First-principles data

crystal; symmetry; system; experiment; method; volume [A^3/atom]
SiO2; P6222; -3% biaxial strain in the (0001) plane; unstrained SiO2 (P6222): volume 13.23 Å³/atom (diffraction); PBE; 13.6
γ′-Fe3NiN; -; -; -; MACE-MPA-0 (machine-learned potential); 10.5
PbZnSeTe; R3m; -; -; PBE+D3(BJ); 34.0
Heusler TiRu2Al; Fm-3m; -; -; MACE-MPA-0 (machine-learned potential); 14.3
Ga4TeSe2S; R3m; -; -; PET-OMAD-S+D3(BJ) (machine-learned potential); 23.3
trigonal CuNiSn2; P-3m1; -; -; PBE; 18.4
cubic W3GaN; Pm-3m; -; -; PBEsol; 13.6
GeTiO4; Cmmm; -; -; PET-OMAD-S (machine-learned potential); 9.9
Hf2N2O; P2; -; -; SevenNet-l3i5+D3(BJ) (machine-learned potential); 12.4
rhombohedral ordered PbS0.2Se0.4Te0.4; R3m; +2.4% biaxial strain parallel to (0001); -; PBEsol; 30.3
hexagonal CuScO2; P-6m2; external pressure of 5 GPa; CuScO2 (P63/mmc) at ambient pressure: volume 12.74 Å³/atom (290 K, diffraction); PBE; 12.0
bcc Ba; -; -; volume 62.50 Å³/atom (5 K, diffraction); revPBE; 66.9